Ba<sub>3</sub>ScHf<sub>2</sub>O<sub>9</sub> in No. 164, neutral Hf vacancy (V<sub>Hf</sub>), 30-atom cell, from the pure elements / SCAN+rVV10 (remark: doubtful: it includes the strain energy of another functional's geometry) / formation energy 19.3 eV
PbSnS3 in Pnma, Bi substituting for Sn, 1 in 8 / LDA (remark: doubtful) / computed width of the largest electronic gap close to E<sub>F</sub> 0.749 eV [observed: undoped PbSnS3 (orthorhombic, Pnma): band gap = 1.05 eV]
BeZn2STe2 in P63mc / PBEsol / Debye temperature derived from elastic moduli 281.3 K
Ba3NiS4 in R-3c / PBEsol / computed energy band gap 0.2 eV
Fe<sub>2</sub>Co<sub>3</sub>NiPd<sub>2</sub> in No. 2 / HSE06 / computed energy band gap 0.0 eV
Sn<sub>5</sub>S<sub>6</sub> in No. 12, (010) surface, 5.6 Å film / r2SCAN / specific surface energy 0.7 J/m^2
Mn2HfWO8 in Cmmm, S substituting for O (next to 2 Mn and 1 W), 1 in 16 / PBEsol+DMFT (remark: not the ground state) / largest local d moment surviving at long times in the paramagnet 3.902 Bohr magnetons / largest instantaneous d-electron local moment 4.001 Bohr magnetons
V<sub>2</sub>O<sub>5</sub> in No. 43 / rev-vdW-DF2+U / computed width of the largest electronic gap close to E<sub>F</sub> 3.079 eV / computed electronic gap between occupied and empty levels 3.079 eV [observed: V2O5 (layered bulk V2O5, Pmmn): optical gap = 2.35 eV (optical measurement from earlier literature)]